Computed values

According to DFT-PBEsol, monoclinic lanthanum molybdenum nitride (LaMoN3) (space group C2/c) has a shear modulus of 36 GPa and a Young's modulus of 95 GPa.
According to r2SCAN+U, monoclinic VAlSiBO6 (space group P21/c) has a shear modulus of 126 GPa and a Young's modulus of 313 GPa.
According to DFT (r2SCAN), hexagonal nickel molybdenum oxide (Ni2Mo3O8) (space group P63mc) has a shear modulus of 54 GPa and a Young's modulus of 148 GPa.
According to DFT (r2SCAN), monoclinic cobalt germanide (Co7Ge2) (space group C2/m) has a shear modulus of 75 GPa and a Young's modulus of 198 GPa.
According to DFT (r2SCAN), hexagonal nickel oxide (NiO) (space group P63/mmc) has a shear modulus of 93 GPa and a Young's modulus of 244 GPa. In experiments on NiO (Fm-3m), the shear modulus is 90.77 GPa (single crystal, 298 K) and the Young's modulus is 231.9 GPa (single crystal, 298 K).
At the DFT (r2SCAN) level, LiMnRh4Al6 (space group P-3m1) shows a shear modulus of 79 GPa and a Young's modulus of 203 GPa.
According to r2SCAN+rVV10, orthorhombic KTeF5 (space group Pbcm) has a shear modulus of 11 GPa and a Young's modulus of 28 GPa.
At the r2SCAN+U level, CoTeO4 (space group I41md) shows a shear modulus of 79 GPa and a Young's modulus of 205 GPa.